SnPdTe2S2 in P2/m / HSEsol / calculated electronic band gap: 0.00 eV
ordered PdGe0.5Si0.5 in Pmc21, -1.5% biaxial strain in the (001) plane / DFT-PBEsol / calculated electronic band gap: 0.00 eV
GeSi5C6 in P3m1, -4.5% biaxial strain in the (0001) plane, other dimensions held / LAK / calculated electronic band gap: 2.08 eV
Tl2DyCuCl6 in Fm-3m / DFT (LDA) / calculated electronic band gap: 0.00 eV
SbMnSe3 in C2/m / DFT-HSE06 / calculated electronic band gap: 0.00 eV
cubic perovskite KNiF3 in Pm-3m / DFT-r2SCAN / calculated electronic band gap: 3.25 eV [experiment: band gap = 6.2 eV (cubic perovskite, approximate value)]
Sc5GaN6 in C2/m, on the lattice of Sc5InN6 / PBE0+D3(BJ)-ATM / calculated electronic band gap: 2.09 eV
Al3V3N8 in P-6 / AM05 / calculated electronic band gap: 0.00 eV
GaP in P63mc, on the lattice of InP / DFT-HSE06 / calculated electronic band gap: 0.37 eV [experiment: unstrained GaP (F-43m): band gap = 2.27 eV]
ordered BaZr0.5Ti0.5O3 in Amm2 / DFT-PBE / calculated electronic band gap: 2.79 eV [experiment: BaZr0.5Ti0.5O3 (alloy, Pm-3m): band gap = 3.3 eV (diffuse reflectance)]
ordered AlSe0.5S0.5 in Pmn21 / GW (G₀W₀@PBE) / calculated electronic band gap: 2.74 eV
MgGe2Sn3O6 in P4mm / rev-vdW-DF2 / calculated electronic band gap: 1.37 eV
ordered Cd0.25Zn0.75S0.5Te0.5 in P-4m2, -0.8% biaxial strain in the (001) plane / HSE06@PBE / calculated electronic band gap: 1.54 eV
hexagonal diamond Si / r2SCAN+rVV10 / calculated electronic band gap: 0.56 eV [experiment: band gap = 1.2 eV (4-layer polytype, optical transmission)]
HfMoSi in Pnma, +3.38% shear strain between [100] and [010] / DFT-PBEsol / calculated electronic band gap: 0.00 eV
Pb2ZrSnSe6 in Cm / rSCAN / calculated electronic band gap: 1.02 eV
Ge5SiN8 in Pm, -1% biaxial strain in the (100) plane / DFT-PBEsol / calculated electronic band gap: 2.54 eV
Pb3SSe2 in I4/mmm / WC (remark: doubtful: the gap is so narrow that the bands may be crossed or inverted) / calculated electronic band gap: 0.09 eV
Cr2MnSb3 in P-3m1 / LDA (VWN) / calculated electronic band gap: 0.00 eV
rhombohedral GaLaO3 in R-3c / HSE06@PBE / calculated electronic band gap: 4.90 eV [experiment: GaLaO3 (Pnma): band gap = 4.4 eV]
IrPt3Al4 in Pm / DFT-PBEsol / calculated electronic band gap: 0.00 eV
CrMoN2 in P-3m1, +2.25% uniaxial strain along [1-100] / DFT-PBEsol / calculated electronic band gap: 0.00 eV
ordered Hf0.25Zr0.25Ti0.5Se2 in Pmm2, +1.8% shear strain between [100] and [010] / HSEsol / calculated electronic band gap: 0.47 eV
ordered PtS0.5Se0.5Te in Pm, +1% biaxial strain in the (001) plane / DFT (LDA) / calculated electronic band gap: 0.00 eV
LaCuOS in P4/nmm, +3% uniaxial strain along [110] / HSEsol / calculated electronic band gap: 2.77 eV [experiment: unstrained LaCuOS (P4/nmm): optical gap = 3.1 eV (reflectivity)]
Hf2N2O in Cmc21 / HSE06@PBE / calculated electronic band gap: 4.47 eV
ordered RuGe0.25Si0.75 in R3, +0.75% uniaxial strain along [0001] / HSE06@PBE (remark: doubtful: the step to a band edge, which was taken from another method's bands, may not hold here) / calculated electronic band gap: 0.26 eV
ordered Mg0.25Zn0.75O in Amm2, +0.75% uniaxial strain along [001] / HSE06@PBE / calculated electronic band gap: 2.98 eV [experiment: Mg0.25Zn0.75O (alloy, wurtzite, P63mc): band gap = 3.8 eV (film, 300 K, optical absorption)]
ordered Hg0.5Zn0.5Te in P-4m2 / PBE+D3(BJ) / calculated electronic band gap: 0.22 eV
Pt3Zn3Ga2 in Pm / DFT-PBE / calculated electronic band gap: 0.00 eV
Cs2TeCl3Br3 in R3m / HSE03 / calculated electronic band gap: 2.84 eV
Cs2LiFeF6 in P-3m1 / AM05 / calculated electronic band gap: 1.37 eV